{"compound": "PtZn2", "space_group": "Fm-3m", "method": "PBEsol", "V/N [Å^3/atom]": 17.0}
{"compound": "rock-salt barium selenide", "system": "+0.75% biaxial strain in the (001) plane", "method": "PET-OMAD-S (machine-learned potential)", "V/N [Å^3/atom]": 35.8, "lab value": "unstrained BaSe (Fm-3m): volume 35.94 Å³/atom (diffraction)"}
{"compound": "Zn2Mg2SSe3", "space_group": "Pm", "method": "r2SCAN", "V/N [Å^3/atom]": 23.6}
{"compound": "SnSSe", "space_group": "P-3m1", "method": "PET-MAD-S 1.6+D3(BJ) (machine-learned potential)", "V/N [Å^3/atom]": 24.4}
{"compound": "Ga2PAs", "space_group": "Pmn21", "method": "PBEsol+D3(BJ)", "V/N [Å^3/atom]": 21.2}
{"compound": "Mg3Se2S", "space_group": "Imm2", "method": "PBE", "V/N [Å^3/atom]": 25.5}
{"compound": "AlAg2Co", "space_group": "P3m1", "system": "at 10 GPa", "method": "EAM (force field)", "V/N [Å^3/atom]": 14.4}
{"compound": "Cd2SSe", "space_group": "P3m1", "method": "PBE+D3(BJ)", "V/N [Å^3/atom]": 26.7}